{"formula": "gallium niobium carbide (GaNbC2)", "sg": "P63mc, no. 186", "xc": "GGA-PBEsol", "remark": "without LO-TO splitting", "highest Γ-point phonon frequency [1/cm]": 814}
{"formula": "platinum palladium chloride (PtPdCl8)", "sg": "Imm2, no. 44", "xc": "SCAN", "remark": "doubtful: it includes the strain energy of another functional's geometry", "heat of formation [eV per atom]": -0.47}
{"formula": "Fe-Ni compound Fe2Ni", "sg": "Fd-3m, no. 227", "xc": "PW91", "heat of formation [eV per atom]": 0.18}
{"formula": "lanthanum scandate", "sg": "P3m1, no. 156", "xc": "GGA-PBEsol", "remark": "without LO-TO splitting", "highest Γ-point phonon frequency [1/cm]": 576}
{"formula": "B6AlSb7", "sg": "Cm, no. 8", "case": "uniaxially strained by -1.2% along [100]", "xc": "PET-OMAD-S+D3(BJ) (machine-learned potential)", "strain energy [meV atom⁻¹]": 1.030, "uniaxial stress (tension positive) [GPa]": -1.493}
{"formula": "NaCrNbS4", "sg": "P2/m", "xc": "GGA-PBE", "volume per atom [A^3/atom]": 20.6}
{"formula": "B2NP", "sg": "P-3m1, no. 164", "xc": "r2SCAN meta-GGA", "electronic density of states near the Fermi level (within about 0.2 eV) [states/eV per atom]": 0.092}
{"formula": "Ti3PtSi4", "sg": "Pm", "case": "-4.5% uniaxial strain along [001], other dimensions held", "xc": "RPBE", "calculated band gap [eV]": 0.00}
{"formula": "nickel zinc carbide (Ni7Zn5C3)", "sg": "Pmma, no. 51", "xc": "GGA-PBE", "net magnetic moment μ [μB per atom]": 0.00}
{"formula": "platinum nickel germanide (PtNiGe3)", "sg": "P3m1, no. 156", "xc": "GGA-PBEsol", "electronic density of states near the Fermi level (within about 0.2 eV) [states/eV per atom]": 0.483, "Drude ħω_p (rms average over x, y and z) [eV]": 6.519, "Drude plasma frequency for light polarized in the basal plane [eV]": 6.777, "unscreened plasma frequency along c [eV]": 5.970, "ρ × λ (directional average) [10⁻¹⁶ Ω m²]": 8.878, "ρλ perpendicular to the c-axis [10⁻¹⁶ Ω m²]": 8.249}
{"formula": "Pb2HfRuO6", "sg": "I4/m", "case": "+1.2% biaxial strain in the (110) plane", "xc": "GGA-PBEsol", "volume per atom [A^3/atom]": 13.1}
{"formula": "CdZnF4", "sg": "Cmmm", "case": "at 12 GPa", "xc": "PET-MAD-S 1.6+D3(BJ) (machine-learned potential)", "remark": "without LO-TO splitting", "highest Γ-point phonon frequency [1/cm]": 592}
{"formula": "ordered In0.5Ga0.5AlO3", "sg": "Cm, no. 8", "case": "(010) in-plane biaxial strain of +3%", "xc": "GGA-PBE", "effective mass of electrons [m0]": 0.29}
{"formula": "Ag2S", "sg": "Fm-3m", "measured": "Ag2S (P21/c): volume 18.95 Å³/atom (diffraction)", "xc": "rSCAN", "volume per atom [A^3/atom]": 19.7}
{"formula": "zirconium titanium vanadium carbide (ZrTi2VC4)", "sg": "Pmmm, no. 47", "case": "(001) in-plane biaxial strain of -3.6%", "xc": "GFN1-xTB (tight binding)", "strain energy [meV atom⁻¹]": 40.96, "average of the two in-plane principal stresses (tension taken as positive) [GPa]": -19.51}
{"formula": "ordered Mg0.25Cd0.125Zn0.625O", "sg": "Cm, no. 8", "case": "(001) in-plane biaxial strain of -0.5%", "xc": "r2SCAN meta-GGA", "calculated band gap [eV]": 1.32}
{"formula": "rock-salt lead(II) telluride", "sg": "Fm-3m, no. 225", "measured": "volume 33.61 Å³/atom (298 K, diffraction)", "xc": "GGA-PBEsol", "volume per atom [A^3/atom]": 33.2}
{"formula": "Ni-In-Sn compound Ni5In4Sn", "sg": "Cm, no. 8", "case": "fixed Cu5In4Sn cell", "xc": "rSCAN", "electronic density of states near the Fermi level (within about 0.2 eV) [states/eV per atom]": 0.708}
{"formula": "ordered ZnS0.25Se0.5Te0.25", "sg": "Pmm2, no. 25", "case": "uniaxially strained by -2% along [100]", "xc": "MACE-MPA-0 (machine-learned potential)", "volume per atom [A^3/atom]": 24.1}
{"formula": "PdCo2RuGe2", "sg": "P-6m2", "xc": "GGA-PBE", "DOS spin polarization near EF [%]": -49.53, "largest local magnetic moment (spin contribution) [Bohr magnetons]": 1.260}
{"formula": "anti-Ruddlesden–Popper Ca4As2O", "xc": "GGA-PBE", "remark": "without LO-TO splitting", "highest Γ-point phonon frequency [1/cm]": 408}
{"formula": "Yb-Mg-Bi compound YbMg2Bi2", "sg": "P-3m1, no. 164", "xc": "GGA-PBE", "remark": "without LO-TO splitting", "highest Γ-point phonon frequency [1/cm]": 217}
{"formula": "indium gallium phosphide (In2GaP3)", "sg": "Cmc21, no. 36", "xc": "GGA-PBE", "ρ_calc [g/cm^3]": 4.448, "average distance from each atom to its closest neighbor [Å]": 2.450, "lattice parameter along the a axis [Å]": 12.29, "b-axis lattice constant [Å]": 7.096, "c [Å]": 6.719, "average of the 4 shortest interatomic distances from the P site [Å]": 2.515}
{"formula": "ordered Si0.5Ge0.4Sn0.1", "sg": "R3m, no. 160", "xc": "PET-OMAD-S (machine-learned potential)", "c44 [GPa]": 31.60, "Hill-averaged Poisson ratio": 0.279, "Vickers hardness predicted by an empirical model [GPa]": 5.580, "longitudinal wave velocity of the polycrystalline aggregate [km s⁻¹]": 5.429, "shear sound speed (polycrystalline) [km s⁻¹]": 3.007, "Debye temperature from elastic constants [K]": 354.2}